First-principles data

trigonal ordered Cd₀.₅Hg₀.₅Te [P3m1, No. 156], at 4 GPa; HSE06; calculated E_gap: 0.60 eV
orthorhombic CoNi₃Si₈ [Cmmm, No. 65]; PBEsol; calculated E_gap: 0.00 eV
cubic magnesium stannide, at 3 GPa; PBE0; calculated E_gap: 0.90 eV; vs experimental value: Mg2Sn (C1, Fm-3m) at ambient pressure: band gap 0.33 eV
orthorhombic ScNbSi₂ [Pmn2₁, No. 31], (010) plane strained biaxially by -1.2%; PBE; calculated E_gap: 0.00 eV
rhombohedral MgZnGe₂O₆ [R3, No. 146], (0001) plane strained biaxially by +1%; HSE06@PBE; calculated E_gap: 4.68 eV
orthorhombic Ba₂Mn₂Sb₃Bi [Immm, No. 71], (001) plane strained biaxially by -1.5%; PBE; calculated E_gap: 0.00 eV
CaSnO3 [R3m]; PBEsol; calculated E_gap: 1.41 eV; vs experimental value: CaSnO3 (Pnma): band gap 4.4 eV (powder, diffuse reflectance)
Bi2OSe2, sheet; GLLB-SC; calculated E_gap: 1.86 eV
trigonal Al₆N₃P₂As [P3m1, No. 156], with the lattice vectors of Ga₆N₃P₂As; HSE06; calculated E_gap: 0.00 eV
hexagonal lithium chloride [P6₃mc, No. 186], (0001) plane strained biaxially by -2.4%; SCAN; calculated E_gap: 6.72 eV; vs experimental value: unstrained LiCl (Fm-3m): band gap 9.5 eV (approximate, exciton absorption not clearly separated, optical absorption)
cubic potassium hexachlorotellurate, at 4 GPa; GW (G0W0@PBE); calculated E_gap: 3.40 eV
Mn2P2O7 [P21/c]; PBEsol (remark: not the ground state); calculated E_gap: 1.58 eV
SnPb3Se2Te2 [Pm]; rVV10; calculated E_gap: 0.32 eV
hexagonal BAlN₂ [P6̄m2, No. 187]; HSE06@PBE; calculated E_gap: 3.34 eV
tetragonal ordered Hf₀.₅Zr₀.₅O₂ [P4̄m2, No. 115], with the lattice vectors of HfGeO₄; HSEsol; calculated E_gap: 6.03 eV
tetragonal Zr₃SnO₈ [I4̄2m, No. 121]; HSE06@PBE; calculated E_gap: 5.41 eV
rhombohedral Sc₂GaAlO₆ [R3, No. 146]; HSEsol; calculated E_gap: 6.15 eV
Cs2HfF6 [P-3m1]; HSE06; calculated E_gap: 9.69 eV
trigonal MgCdZnS₃ [P3m1, No. 156]; HSE03; calculated E_gap: 1.62 eV
rhombohedral cesium dichloroiodide [R3̄m, No. 166], +3% [0001]/[11̄00] shear strain; PBEsol; calculated E_gap: 2.16 eV
monoclinic ordered In₀.₅Ga₀.₅N [Cm, No. 8]; PBEsol; calculated E_gap: 0.46 eV; vs experimental value: In0.5Ga0.5N (alloy, wurtzite, P63mc): band gap 1.75 eV (film, 295 K, optical absorption)
monoclinic ordered GeS₀.₂₅Te₀.₇₅ [Pm, No. 6], +2% [001] uniaxial strain; rev-vdW-DF2; calculated E_gap: 0.26 eV
zinc-blende BP [F-43m]; r2SCAN+rVV10; calculated E_gap: 1.38 eV; vs experimental value: band gap 2.0 eV (adamantine, 300 K)
rhombohedral MoSn₃S₈ [R3̄m, No. 166]; r2SCAN (remark: not the ground state; doubtful: so small a gap may close between the k-points); calculated E_gap: 0.04 eV
LaNi2B2C [I4/mmm]; PBEsol; calculated E_gap: 0.00 eV
AuCo2Sn [P-6m2], spins ferromagnetic; LAK; calculated E_gap: 0.00 eV
Mn2GaAl2Ge [P4mm], +1.6% biaxial strain in the (001) plane, other dimensions held; PBE; calculated E_gap: 0.00 eV
monoclinic HfTiNb₂Si₄ [Pm, No. 6]; r2SCAN; calculated E_gap: 0.00 eV
SnBiInTe4, sheet; LDA; calculated E_gap: 0.21 eV
Cd2ZnCl6 [C2/m], +1.6% biaxial strain in the (010) plane; HSE06@PBE; calculated E_gap: 4.88 eV
CuAu-I ordered In₀.₅Ga₀.₅As [P4̄m2, No. 115], at 1.5 GPa; HSE06; calculated E_gap: 0.87 eV; vs experimental value: In0.5Ga0.5As (alloy, F-43m) at ambient pressure: band gap 0.81 eV
orthorhombic W₂Re [Fmmm, No. 69], +2% biaxial strain in (001), no Poisson relaxation; LDA; calculated E_gap: 0.00 eV